## Cu3AlS4 (No. 121)
HSE06 hybrid DFT results
calculated band gap Eg: 0.00 eV

## TiMo2TaSi4 (No. 25), -1.5% uniaxial strain parallel to [010]
HISS results
calculated band gap Eg: 0.00 eV

## Cs2K2OIBr (I4mm), on the lattice of Cs2Rb2OIBr
GW (G0W0 from PBEsol) results
calculated band gap Eg: 2.77 eV

## PtBiTe (No. 31), in the PtSbTe lattice
r2SCAN meta-GGA results
density of states within about 0.2 eV of the Fermi energy: 0.492 states/eV per atom

## SrAuSi (No. 119)
HSE06 hybrid DFT results
compression modulus: 58 GPa

## Zr2AgCu (No. 99)
TM results
remark: doubtful: the cell isn't fully relaxed
heat of formation: -0.10 eV/atom

## C40 VSi2 (P6222), +2% biaxial strain in the (11-20) plane
HSE06 hybrid DFT results
atomic volume: 12.8 A^3/atom
experiment: unstrained VSi2 (P6422): volume = 12.82 Å³/atom (diffraction)

## MgSc2Ga (Fm-3m)
r2SCAN meta-GGA results
heat of formation: -0.39 eV/atom

## Li2AgAuS2 (No. 12)
r2SCAN meta-GGA results
total (electronic + ionic) dielectric constant: 9.3

## Zn2Ga2O5 (No. 160)
r2SCAN meta-GGA results
lowest optical phonon frequency at Γ (imaginary shown as negative): 64.33 cm-1

## Sr2GeO4 (No. 11)
r2SCAN meta-GGA results
shortest Sr nearest-neighbor distance: 2.466 Å

## MgGeS2 (No. 186), in the MgSnS2 lattice
r2SCAN+rVV10 results
remark: without LO-TO splitting
highest phonon wavenumber at q = 0 (without LO–TO splitting): 365 cm-1